Computed values

| Compound | Symmetry | Case | Functional | Remark | net magnetic moment μ [Bohr magnetons per atom] | observed |
|---|---|---|---|---|---|---|
| WIr2Co | No. 139 | - | DFT-PBEsol | - | 0.33 | - |
| MnTe | No. 194 | - | DFT-PBEsol | - | 0.00 | - |
| Co2Fe5Pd | No. 44 | - | DFT-HSE06 | - | 2.40 | - |
| LaFe4Al8 | No. 139 | -2.25% biaxial strain in the (001) plane, other dimensions held | TM | - | 0.44 | - |
| Mn2CoGe | No. 123 | +3% biaxial strain in the (001) plane | DFT-HSE06 | doubtful: it relaxed to a cell whose proportions differ from the given one's by over 8% | 2.60 | unstrained Mn2CoGe (F-43m): saturation moment per atom = 0.7475 μB (polycrystal, 5 K, SQUID) |
| FePt2Pd6 | No. 12 | - | DFT-PBEsol | - | 0.55 | - |
| MnAuCoGe | F-43m | - | DFT-HSE06 | - | 1.62 | - |
| RuFe3Cd4 | No. 123 | - | DFT-HSE06 | doubtful: the cell isn't fully relaxed | 1.27 | - |
| SrVMnP2 | I-4m2 | - | DFT-PBEsol | doubtful | 0.28 | - |
| Co6Ag2FeNi | No. 38 | - | DFT-PBEsol | - | 1.30 | - |
| MnIr3O8 | No. 166 | +2% uniaxial strain along [11-20] | DFT (LDA) | - | 0.19 | - |
| CuS2C2O6H6 | P-1 | - | PBEsol+SOC | - | 0.06 | - |